1. AuHfPt₃TiZr₂ (Cm): a learned potential, harmonic, on a structure that the potential relaxed and DFT didn't frequency of the softest zone-centre optic mode with a machine-learning interatomic potential (negative when imaginary) -30 cm⁻¹, highest zone-centre mode wavenumber from an ML force field neglecting LO/TO splitting 235 cm⁻¹, lowest vibrational wavenumber among modes that double the unit cell (machine-learned force field, negative when imaginary) -29 cm⁻¹, MLIP minimum phonon frequency ω_min (negative if imaginary, otherwise 0) -31 cm⁻¹, upper limit of the phonon spectrum predicted by an ML potential 247 cm⁻¹
2. F₅KPb₂ (P2₁/c), element: F: PET-MAD, harmonic, on a structure that the potential relaxed and DFT didn't frequency of the softest zone-centre optic mode with a machine-learning interatomic potential (negative when imaginary) 19 cm⁻¹, highest zone-centre mode wavenumber from an ML force field neglecting LO/TO splitting 333 cm⁻¹, lowest vibrational wavenumber among modes that double the unit cell (machine-learned force field, negative when imaginary) 23 cm⁻¹, MLIP minimum phonon frequency ω_min (negative if imaginary, otherwise 0) 0 cm⁻¹, upper limit of the phonon spectrum predicted by an ML potential 357 cm⁻¹, average phonon frequency from a machine-learning interatomic potential 150 cm⁻¹
3. NiRe₃Si₄ (R3): a learned potential, harmonic, on a structure that the potential relaxed and DFT didn't frequency of the softest zone-centre optic mode with a machine-learning interatomic potential (negative when imaginary) 120 cm⁻¹, highest zone-centre mode wavenumber from an ML force field neglecting LO/TO splitting 461 cm⁻¹, lowest vibrational wavenumber among modes that double the unit cell (machine-learned force field, negative when imaginary) 86 cm⁻¹, MLIP minimum phonon frequency ω_min (negative if imaginary, otherwise 0) 0 cm⁻¹, upper limit of the phonon spectrum predicted by an ML potential 476 cm⁻¹, average phonon frequency from a machine-learning interatomic potential 246 cm⁻¹
4. O₅TaV (P2₁/c): a learned potential, harmonic, on a structure that the potential relaxed and DFT didn't frequency of the softest zone-centre optic mode with a machine-learning interatomic potential (negative when imaginary) 37 cm⁻¹, highest zone-centre mode wavenumber from an ML force field neglecting LO/TO splitting 1076 cm⁻¹, lowest vibrational wavenumber among modes that double the unit cell (machine-learned force field, negative when imaginary) 28 cm⁻¹, MLIP minimum phonon frequency ω_min (negative if imaginary, otherwise 0) 0 cm⁻¹, upper limit of the phonon spectrum predicted by an ML potential 1079 cm⁻¹, average phonon frequency from a machine-learning interatomic potential 385 cm⁻¹
5. F₆SnTi (P1): a learned potential, harmonic, on a structure that the potential relaxed and DFT didn't frequency of the softest zone-centre optic mode with a machine-learning interatomic potential (negative when imaginary) 29 cm⁻¹, highest zone-centre mode wavenumber from an ML force field neglecting LO/TO splitting 725 cm⁻¹, lowest vibrational wavenumber among modes that double the unit cell (machine-learned force field, negative when imaginary) 30 cm⁻¹, upper limit of the phonon spectrum predicted by an ML potential 747 cm⁻¹, average phonon frequency from a machine-learning interatomic potential 275 cm⁻¹, zero-point vibrational energy (ZPVE) from a machine-learning interatomic potential 51.1 meV/atom
6. LaTaO4 (C2/c): a learned potential, harmonic, on a structure that the potential relaxed and DFT didn't frequency of the softest zone-centre optic mode with a machine-learning interatomic potential (negative when imaginary) 106 cm⁻¹, highest zone-centre mode wavenumber from an ML force field neglecting LO/TO splitting 812 cm⁻¹, lowest vibrational wavenumber among modes that double the unit cell (machine-learned force field, negative when imaginary) 71 cm⁻¹, MLIP minimum phonon frequency ω_min (negative if imaginary, otherwise 0) 0 cm⁻¹, upper limit of the phonon spectrum predicted by an ML potential 839 cm⁻¹, average phonon frequency from a machine-learning interatomic potential 351 cm⁻¹ [measured: LaTaO4 (P21/c): highest zone-centre phonon 832 cm⁻¹ (polycrystal, 97.5% dense, infrared reflectivity fit)]
7. Cu₃Li₂Na₃O₁₂Ti₄ (P6̄2m): a learned potential, harmonic, on a structure that the potential relaxed and DFT didn't frequency of the softest zone-centre optic mode with a machine-learning interatomic potential (negative when imaginary) 51 cm⁻¹, highest zone-centre mode wavenumber from an ML force field neglecting LO/TO splitting 777 cm⁻¹, lowest vibrational wavenumber among modes that double the unit cell (machine-learned force field, negative when imaginary) 33 cm⁻¹, MLIP minimum phonon frequency ω_min (negative if imaginary, otherwise 0) 0 cm⁻¹, upper limit of the phonon spectrum predicted by an ML potential 809 cm⁻¹, average phonon frequency from a machine-learning interatomic potential 353 cm⁻¹
8. Be₃In₂Te₄ (P4̄m2): a learned potential, harmonic, on a structure that the potential relaxed and DFT didn't frequency of the softest zone-centre optic mode with a machine-learning interatomic potential (negative when imaginary) -16 cm⁻¹, highest zone-centre mode wavenumber from an ML force field neglecting LO/TO splitting 542 cm⁻¹, lowest vibrational wavenumber among modes that double the unit cell (machine-learned force field, negative when imaginary) -17 cm⁻¹, MLIP minimum phonon frequency ω_min (negative if imaginary, otherwise 0) -18 cm⁻¹, upper limit of the phonon spectrum predicted by an ML potential 542 cm⁻¹
9. delta-hafnium(III) nitride: a learned potential, harmonic, on a structure that the potential relaxed and DFT didn't frequency of the softest zone-centre optic mode with a machine-learning interatomic potential (negative when imaginary) 526 cm⁻¹, highest zone-centre mode wavenumber from an ML force field neglecting LO/TO splitting 526 cm⁻¹, lowest vibrational wavenumber among modes that double the unit cell (machine-learned force field, negative when imaginary) 126 cm⁻¹, MLIP minimum phonon frequency ω_min (negative if imaginary, otherwise 0) 0 cm⁻¹, upper limit of the phonon spectrum predicted by an ML potential 554 cm⁻¹, average phonon frequency from a machine-learning interatomic potential 327 cm⁻¹
10. silicon(IV) sulfide (I4̄3m): a learned potential, harmonic, on a structure that the potential relaxed and DFT didn't frequency of the softest zone-centre optic mode with a machine-learning interatomic potential (negative when imaginary) 91 cm⁻¹, highest zone-centre mode wavenumber from an ML force field neglecting LO/TO splitting 587 cm⁻¹, lowest vibrational wavenumber among modes that double the unit cell (machine-learned force field, negative when imaginary) 38 cm⁻¹, MLIP minimum phonon frequency ω_min (negative if imaginary, otherwise 0) 0 cm⁻¹, upper limit of the phonon spectrum predicted by an ML potential 605 cm⁻¹, average phonon frequency from a machine-learning interatomic potential 315 cm⁻¹ [measured: SiS2 (bulk chain structure of edge-sharing tetrahedra, Ibam): highest zone-centre phonon 630 cm⁻¹ (Raman)]
11. InSb2S4Cl (C2/m), element: Cl: a learned potential, harmonic, on a structure that the potential relaxed and DFT didn't frequency of the softest zone-centre optic mode with a machine-learning interatomic potential (negative when imaginary) 47 cm⁻¹, highest zone-centre mode wavenumber from an ML force field neglecting LO/TO splitting 315 cm⁻¹, lowest vibrational wavenumber among modes that double the unit cell (machine-learned force field, negative when imaginary) 23 cm⁻¹, MLIP minimum phonon frequency ω_min (negative if imaginary, otherwise 0) 0 cm⁻¹, upper limit of the phonon spectrum predicted by an ML potential 329 cm⁻¹, average phonon frequency from a machine-learning interatomic potential 176 cm⁻¹
12. Al₈GeNi (P4/mmm): a learned potential, harmonic, on a structure that the potential relaxed and DFT didn't frequency of the softest zone-centre optic mode with a machine-learning interatomic potential (negative when imaginary) -37 cm⁻¹, highest zone-centre mode wavenumber from an ML force field neglecting LO/TO splitting 310 cm⁻¹, lowest vibrational wavenumber among modes that double the unit cell (machine-learned force field, negative when imaginary) -34 cm⁻¹, MLIP minimum phonon frequency ω_min (negative if imaginary, otherwise 0) -37 cm⁻¹, upper limit of the phonon spectrum predicted by an ML potential 337 cm⁻¹
13. Li₂Lu₂N₇Y₄ (R3̄m): a learned potential, harmonic, on a structure that the potential relaxed and DFT didn't frequency of the softest zone-centre optic mode with a machine-learning interatomic potential (negative when imaginary) 56 cm⁻¹, highest zone-centre mode wavenumber from an ML force field neglecting LO/TO splitting 580 cm⁻¹, lowest vibrational wavenumber among modes that double the unit cell (machine-learned force field, negative when imaginary) 31 cm⁻¹, MLIP minimum phonon frequency ω_min (negative if imaginary, otherwise 0) 0 cm⁻¹, upper limit of the phonon spectrum predicted by an ML potential 580 cm⁻¹, average phonon frequency from a machine-learning interatomic potential 318 cm⁻¹
14. NiNbSbO6 (P-421m): a learned potential, harmonic, on a structure that the potential relaxed and DFT didn't frequency of the softest zone-centre optic mode with a machine-learning interatomic potential (negative when imaginary) -31 cm⁻¹, highest zone-centre mode wavenumber from an ML force field neglecting LO/TO splitting 899 cm⁻¹, lowest vibrational wavenumber among modes that double the unit cell (machine-learned force field, negative when imaginary) -40 cm⁻¹, MLIP minimum phonon frequency ω_min (negative if imaginary, otherwise 0) -40 cm⁻¹, upper limit of the phonon spectrum predicted by an ML potential 908 cm⁻¹